Simulation summary

Ge4Sn2SeTe5 in P3m1
functional: MACE-MPA-0 (machine-learned potential)
remark: without LO-TO splitting
top zone-centre optical mode: 177 1/cm

Ti3Al in Pmmn
functional: r2SCAN
remark: without LO-TO splitting
top zone-centre optical mode: 340 1/cm

Cu₂NbZrSi₄ in P4mm
functional: PET-OMAD-S (machine-learned potential)
remark: without LO-TO splitting
top zone-centre optical mode: 368 1/cm

C₂HgN₂S₂ in P2₁/c, with the lattice vectors of C₂HgN₂Se₂
functional: PET-MAD-S 1.6+D3(BJ) (machine-learned potential)
remark: without LO-TO splitting
top zone-centre optical mode: 2105 1/cm
experiment: unstrained C2HgN2S2 (C2/m): highest zone-centre phonon = 2112 cm⁻¹ (Raman spectroscopy)

ZnPt₂Zr in P4/mmm
functional: HSE06
remark: without LO-TO splitting
top zone-centre optical mode: 213 1/cm

Al₃Zn₂NiY₃ in P6̄2m
functional: MACE-MPA-0 (machine-learned potential)
remark: without LO-TO splitting
top zone-centre optical mode: 272 1/cm

ZnPd₆W in P4/mmm
functional: MACE-MPA-0 (machine-learned potential)
remark: without LO-TO splitting
top zone-centre optical mode: 221 1/cm

KIn2 in Imma
functional: PBEsol
remark: without LO-TO splitting
top zone-centre optical mode: 130 1/cm

ZnCa₃O in Pm3̄m
functional: MACE-MPA-0 (machine-learned potential)
remark: without LO-TO splitting
top zone-centre optical mode: 244 1/cm

AlAgZr in P6̄m2, -0.75% [0001] uniaxial strain
functional: r2SCAN
remark: without LO-TO splitting
top zone-centre optical mode: 309 1/cm

Ge3C in P-3m1, on the lattice of Si3C
functional: PET-OMAD-S (machine-learned potential)
remark: without LO-TO splitting
top zone-centre optical mode: 711 1/cm

GaYH₆ in R3̄m
functional: PBEsol
remark: without LO-TO splitting
top zone-centre optical mode: 1497 1/cm

InSbTe2 in P4/mmm
functional: MACE-MPA-0 (machine-learned potential)
remark: without LO-TO splitting
top zone-centre optical mode: 94 1/cm

Ga2AlP2As in Imm2, +1% biaxial strain in the (010) plane
functional: PBEsol
remark: without LO-TO splitting
top zone-centre optical mode: 422 1/cm

AlGa₄As₃N₂ in C2
functional: HSE06
remark: without LO-TO splitting
top zone-centre optical mode: 590 1/cm

Pd₃Mg₂Sb in P3̄m1, (0001)-plane biaxial strain: -1.2%
functional: PET-MAD-S 1.6 (machine-learned potential)
remark: without LO-TO splitting
top zone-centre optical mode: 262 1/cm